{"formula": "monoclinic HfTi3O8", "sg": "Cm, monoclinic", "xc": "PET-MAD-S 1.6+D3(BJ) (machine-learned potential)", "volume [Å³ per atom]": 12.5}
{"formula": "orthorhombic Ti3VCN3", "sg": "Amm2, orthorhombic", "xc": "MACE-MPA-0 (machine-learned potential)", "bulk modulus [GPa]": 270}
{"formula": "tetragonal ZnLu2O4", "sg": "I4/mmm, tetragonal", "xc": "MACE-MPA-0 (machine-learned potential)", "lowest optical phonon at the zone centre (negative if imaginary) [cm⁻¹]": -171.4}
{"formula": "orthorhombic ErMn10P2", "sg": "Immm, orthorhombic", "xc": "DFT (PBE)", "volume [Å³ per atom]": 12.0}
{"formula": "L10 NiFe", "case": "(001) in-plane biaxial strain of +0.75%", "xc": "DFT (PBEsol)", "lattice constant a [Å]": 2.502, "lattice constant c [Å]": 3.504, "density [g/cm³]": 8.672, "mean distance to the nearest neighbour [Å]": 2.490, "shortest distance from Ni to its first shell of neighbours [Å]": 2.490, "longest distance from Ni to its first shell of neighbours [Å]": 2.502, "observed": "unstrained NiFe (tetrataenite, P4/mmm): density = 8.28 g/cm³; unstrained NiFe (tetrataenite, tetraauricupride type, P4/mmm): a = 2.533, c = 3.582 Å (primitive tetragonal cell, Z=1)"}
{"formula": "orthorhombic HfGeO4", "sg": "Pmn2_1, orthorhombic", "xc": "MACE-MPA-0 (machine-learned potential)", "bulk modulus [GPa]": 119, "observed": "HfGeO4 (I41/a): bulk modulus = 242 GPa (high-pressure angle-dispersive powder X-ray diffraction)"}
{"formula": "SnZnSe2", "sg": "P-6m2", "xc": "LAK", "remark": "doubtful: it includes the strain energy of another functional's geometry", "energy of formation [eV per atom]": -0.47}
{"formula": "hexagonal YPtAl", "sg": "P-62m, hexagonal", "xc": "PET-OMat-S (machine-learned potential)", "energy of formation [eV per atom]": -1.14}
{"formula": "CsCl-type MgPd", "sg": "Pm-3m, cubic", "xc": "DFT (PBE)", "remark": "without LO-TO splitting", "top optical phonon [cm⁻¹]": 235}
{"formula": "tetragonal LuTaO4", "sg": "P-4m2, tetragonal", "xc": "LAK", "hole mass (harmonic mean over directions) [m_e]": 1.481}
{"formula": "rhombohedral Bi2S3", "sg": "R-3m, rhombohedral", "xc": "GW (G₀W₀@PBE)", "calculated band gap [eV]": 1.09, "observed": "Bi2S3 (Pnma): band gap = 1.3 eV (direct)"}
{"formula": "Y2ZrO5", "sg": "Pnma", "case": "+3% uniaxial strain along [001]", "xc": "DFT (PBEsol)", "volume [Å³ per atom]": 14.2}